| compound | space group | system | theory | result | expt. |
|---|---|---|---|---|---|
| cubic elemental lead | Fm-3m | - | r2SCAN | volume 31.2 Å3/atom | volume = 30.32 Å³/atom (diffraction) |
| aluminium nitride | - | - | r2SCAN | electron effective mass in the lightest direction 0.31 mₑ; electron effective mass in the heaviest direction 0.32 mₑ; electron density-of-states effective mass 0.31 mₑ; energy separation to the next conduction band at the CBM 2.65 eV; smallest vertical gap to the next band up among states near the conduction band edge 2.56 eV; hole effective mass in the lightest direction 0.42 mₑ | - |
| gallium monophosphide | - | start: r²SCAN | GW (G0W0@r²SCAN) | calculated bandgap energy 2.42 eV | band gap = 2.26 eV (zinc blende, indirect) |
| wurtzite ZnO | P63mc | - | AMSET in r²SCAN | electron mobility μe (T = 300 K) 363 cm² V⁻¹ s⁻¹; carrier mobility μ for holes at 300 K 14 cm² V⁻¹ s⁻¹ | electron mobility = 200 cm²/(V s) (wurtzite, bulk), hole mobility = 8 cm²/(V s) (298 K) |
| orthorhombic Ga1 Li1 O4 Si1 | Imma | - | r2SCAN | net magnetization 0.00 μB per atom | - |
| tetragonal barium titanium oxide | - | - | r2SCAN | ΔEf -3.41 eV atom⁻¹ | formation enthalpy = -3.441 eV/atom (298 K, Barin's thermochemical tables) |
| rhombohedral double perovskite lanthanum nickel manganese oxide | - | - | UppASD | spin Monte Carlo Curie point 397 K | La2NiMnO6 (B-site ordered perovskite): Curie temperature = 280 K |
| orthorhombic Bi1 Pb2 | Immm | - | r2SCAN | volume 31.5 Å3/atom | - |
| rock-salt europium monosulfide | - | - | r2SCAN | net magnetization 3.50 μB per atom | saturation moment per atom = 3.45 μB (extrapolated to 0 K) |
| wurtzite zinc monoselenide | P63mc | - | RPA | energy of the magnesium compound's zinc blende above its rock salt by the RPA 12 meV per formula unit | - |
| cubic Be1 Te4 Zn3 | P-43m | nitrogen substitutional on tellurium | r2SCAN | ΔEf of the defect at midgap under optimal growth conditions for its formation 2.79 eV | - |
| cubic Eu1 H3 Li1 | Pm-3m | low: 30, high: 60, field: 5 | UppASD | mean isothermal entropy change over 30–60 K in a 5 T field 13.7 J/(kg K); peak magnetic entropy change −ΔSM at 5 T 22.3 J/(kg K); Curie temperature from Monte Carlo simulations 59 K | Curie temperature = 37.6 K |
| orthorhombic Mg1 O3 Zn2 | Imm2 | - | QSGW with the vertex | vertex-corrected QSGW band gap 4.80 eV; minimum direct band gap from QSGW with vertex corrections 4.80 eV | Mg1 O3 Zn2 (alloy, P63mc): band gap = 3.99 eV (film, optical transmission) |
| wurtzite ZnS | P63mc | kelvin: 1200 | lattice Monte Carlo | saturation concentration of the magnesium compound in the host matrix 35.7 %; equilibrium concentration of the host compound in the neighboring NaCl-type phase 0.1 %; ΔG_sol per solute formula unit (dilute limit, without the ideal mixing entropy) 167 meV | - |
| orthorhombic Cl2 F1 O1 P1 | Pnma | - | r²SCAN+rVV10 | volume 21.3 Å3/atom | - |
| rutile GeO2 | P42/mnm | - | r2SCAN | net magnetization 0.00 μB per atom | - |
| rhombohedral F3 K1 Pd1 | R-3c | - | r2SCAN | ΔEf -2.13 eV atom⁻¹ | - |
| tetragonal Eu1 Li1 N1 | P42/mmc | low: 30, high: 60, field: 5 | r²SCAN+U | ΔS peak temperature 56 K | - |
| tetragonal Mg3 O4 Zn1 | I4/mmm | - | r2SCAN | p-type Fermi-level pinning energy above the valence-band maximum -0.25 eV; CBM energy minus n-type Fermi-level pinning energy 0.95 eV | - |
| rhombohedral caesium germanium bromide | - | - | r2SCAN | volume 36.7 Å3/atom | - |
| RbNa2Bi | Fm-3m | - | r²SCAN+rVV10 | ρ_calc 4.50 g/cc; ΔE vs. competing phases -5 meV atom⁻¹; cohesive energy 1.92 eV atom⁻¹ | - |
| tetragonal Al3 Ga1 N4 | I-42m | - | r2SCAN | CBM effective mass 0.40 mₑ | - |
| cubic As3 Ga4 P1 | P-43m | - | r2SCAN | ΔEf -0.47 eV atom⁻¹ | - |
| zinc-blende GaSb | F-43m | - | r²SCAN with spin-orbit coupling | signed inversion gap at the r2SCAN level (positive if normal, negative if inverted) 0.30 eV; spin-orbit splitting of the valence top by r2SCAN 0.70 eV; height of the fourfold level over the branch point by r2SCAN 0.30 eV | - |
| SiF4 | I-43m | - | r²SCAN+rVV10 | solid's zero-point energy above the free molecule's 2.6 kJ/mol; entropy of sublimation at 150 K and 1 bar 165 J/(K mol) | - |
| cubic Bi1 K1 Na2 | Fm-3m | - | r²SCAN+rVV10 | volume 29.8 Å3/atom | - |
| orthorhombic Li1 Mn1 O4 Si1 | P212121 | - | r2SCAN | net magnetization 0.00 μB per atom | - |
| CaLaNiFeO6 | Pc | - | r2SCAN | net magnetization 0.50 μB per atom | - |
| beta-Sn | I41/amd | mu star: 0.09 | anisotropic Eliashberg theory in PBEsol | Tc obtained by solving the anisotropic Eliashberg equations 4.2 K | superconducting temperature = 3.72 K |
| B3 beryllium telluride | - | - | r2SCAN | electron effective mass in the lightest direction 0.38 mₑ; electron effective mass in the heaviest direction 0.38 mₑ; electron density-of-states effective mass 1.07 mₑ; energy separation to the next conduction band at the CBM 0.64 eV; smallest vertical gap to the next band up among states near the conduction band edge 0.63 eV; hole effective mass in the lightest direction 0.41 mₑ | - |
| cubic Ga1 In3 P4 | P-43m | start: r²SCAN | GW (G0W0@r²SCAN) | calculated bandgap energy 1.64 eV | In0.75Ga0.25P (P63mc): band gap = 1.6 eV (nanostructure, 10 K, photoluminescence assigned to band-to-band emission) |
| monoclinic gallia | - | start: r²SCAN | G0W0@r²SCAN | minimum direct band gap Eg (G0W0 on r2SCAN) 4.93 eV; energy difference between the lowest direct and fundamental quasiparticle gaps (G₀W₀, r²SCAN starting point) 0.05 eV | smallest direct gap = 4.9 eV (β, ARPES) |